Computed values

(0001)-oriented hexagonal diamond Sn surface (No. 194), d_slab = 15.1 Å, hydrogen termination
functional: SevenNet-l3i5 (machine-learned potential)
surface energy relative to the bulk and H2 molecules: 0.652 J/m²

triclinic Al5 As2 In1 P4 (No. 1)
functional: revPBE+D3(BJ)
remark: doubtful: it includes the strain energy of another functional's geometry
energy of mixing from Al5InP6 and Al5InAs6 in the Cm structure: 2.273 meV/atom

In6SbAs2P3 (P31m), (10-10) surface, 13.0 Å film
functional: DFT (PBE)
ionization potential: 4.93 eV

PbF2 (Fm-3m)
functional: DFT (PBEsol)
volume: 17.1 Å³/atom
experiment: volume 17.46 Å³/atom (diffraction)